Computed values

| Crystal | Symmetry | Case | Theory | Remark | Result | measured |
|---|---|---|---|---|---|---|
| MoPAs | Cmc2₁, no. 36 | - | PBEsol+DMFT | - | long-time d-shell moment in the paramagnet (maximum over sites) 0.017 μB; largest instantaneous d-shell moment m_inst 1.714 μB; mass enhancement m*/m 1.097 | - |
| Zr3V2Zn | P4/mmm | on the lattice of Zr3Ti2Zn | HSE06 | without LO-TO splitting | highest-frequency Γ mode without LO–TO splitting 250 cm^-1 | - |
| Sn₃GeO₈ | P4̄m2, no. 115 | +2% biaxial strain in the (110) plane | PBEsol | - | calculated bandgap 0.77 eV | - |
| SnAlMn | I4mm, no. 107 | - | r²SCAN | - | lowest zone-centre optic mode frequency (negative when imaginary) 176.8 cm^-1 | - |
| ZrSiS | P4/nmm | - | r²SCAN | - | volume 17.1 Å3/atom | volume = 16.86 Å³/atom (diffraction) |
| Y3RuAl3Si2 | P-62m | - | SevenNet-0 (machine-learned potential) | without LO-TO splitting | highest-frequency Γ mode without LO–TO splitting 284 cm^-1 | - |
| KGeP | P3m1, no. 156 | - | r²SCAN | - | ΔEf -0.36 eV/atom | - |
| ZnHf₃N | Pm3̄m, no. 221 | - | r²SCAN | - | volume 16.7 Å3/atom | - |
| MgRb₂I₃Cl | Immm, no. 71 | - | LDA | doubtful | hole conductivity effective mass (directional harmonic mean) 1.056 m0 | - |
| SiGe7 | P3m1 | - | HISS+SOC | - | calculated direct gap Eg,dir 0.877 eV | - |
| CuGe₄SSe₄ | R3m, no. 160 | - | PBEsol | - | ΔEf -0.21 eV/atom | - |
| W₂O₂I₃Br₅ | P1, no. 1 | - | HSE06 | - | calculated bandgap 1.00 eV | - |
| W₃Ti | Cmcm, no. 63 | - | MS1 | - | electronic density of states near the Fermi level (within about 0.2 eV) 0.822 states/eV per atom | - |
| YBi3O4Se2 | Amm2 | +1% biaxial strain in the (001) plane | PET-MAD-S 1.6 (machine-learned potential) | - | strain energy per atom 2.354 meV per atom; mean in-plane normal stress in the tension-positive convention 2.020 GPa | - |
| Zr3NbPd4Ga4 | Cm | - | SG4 | doubtful: it includes the strain energy of another functional's geometry | energy of mixing ΔE_mix (reference states: NbPdGa and ZrPdGa, both in space group I4mm) 10.93 meV per atom | - |
| Cd₅SrSe₆ | C2/m, no. 12 | - | PET-OMat-S+D3(BJ) (machine-learned potential) | - | volume 23.9 Å3/atom | - |